First-principles data

We ran HSE on the (11-20) facet of ordered GeTe0.875Se0.125 in R3m (top layer Ge4Te3Se, then Ge, from the bulk band edges) and found that its electron affinity is 4.12 eV. We ran HSE on the (1110) facet of ordered Cd0.2Zn0.8Se in I-4m2 (top layer CdZn4Se5, then CdZn4Se5, from the bulk band edges) and found that its electron affinity is 4.08 eV. When the (110) facet of CaScO(BO3) in Pnma (top layer half a layer of O, then B, from the bulk band edges) is calculated with r²SCAN, the electron affinity is 0.94 eV. We ran r²SCAN+U on the (100) facet of Sr2Mn3(HPO4)2(PO4)2 in P21/c (top layer O, then Sr, from the bulk band edges) and found that its electron affinity is 1.31 eV. We ran HSE on the (10-1) facet of Ag5BiO4 in P21/c (top layer half a layer of Ag, then O, O, Ag2Bi, Ag2O4, Ag2Bi, O, O, 4 Ag and O, from the bulk band edges) and found that its electron affinity is 3.02 eV. We ran HSE on the (001) facet of ZrSnF6 in P2/c (top layer F, then F and F, from the bulk band edges) and found that its electron affinity is 3.39 eV. We ran HSE on the (103) facet of Ba3Y2O6 in I4/mmm (top layer Ba, then 2 O, from the bulk band edges) and found that its electron affinity is -0.22 eV. We ran r²SCAN+rVV10 on the (21-30) facet of CdS (cadmium(II) sulfide) in P63mc (top layer CdS, then CdS, from the bulk band edges) and found that its electron affinity is 4.86 eV. Experimentally, CdS (wurtzite, P63mc) has an electron affinity of 4.73 eV. We ran HSE on the (11-20) facet of Zn2In2O5 in R3m (top layer Zn2In2O5, then Zn2In2O5, from the bulk band edges) and found that its electron affinity is 4.35 eV. We ran HSE on the (110) facet of Ca5Ga2Sb6 in Pbam (top layer Ga, then Sb, from the bulk band edges) and found that its electron affinity is 4.26 eV. When the (100) surface of Zn4OS3 in P-43m (ending in half a plane of Zn over 2 S, from the bulk band edges) is calculated with r²SCAN, the electron affinity is 4.21 eV. We ran r²SCAN on the (10-11) facet of BaCu2SnS4 (barium copper tin sulfide) in P3121 (top layer half a layer of Ba, then S, from the bulk band edges) and found that its electron affinity is 3.05 eV. In the lab, BaCu2SnS4 (P3121) shows an electron affinity of 3.28 eV (film, UPS and inverse photoemission). When the (0001) facet of NASICON-type BaZr4(PO4)6 (top layer Zr, then 3 O, from the bulk band edges) is calculated with HSE, the electron affinity is 3.04 eV. We ran HSE on the (110) surface of AlSbO4 in I41md (ending in 2 O over AlSb, from the bulk band edges) and found that its electron affinity is 5.84 eV. When the (11-20) facet of Li3AlH6 (trilithium hexahydroaluminate) in R-3 (top layer half a layer of Li, then 2 H, from the bulk band edges) is calculated with r²SCAN, the electron affinity is 0.58 eV. We ran r²SCAN+rVV10 on the (010) surface of Bi3GaS6 in Cmc21 (ending in 2 S over S, from the bulk band edges) and found that its electron affinity is 4.83 eV.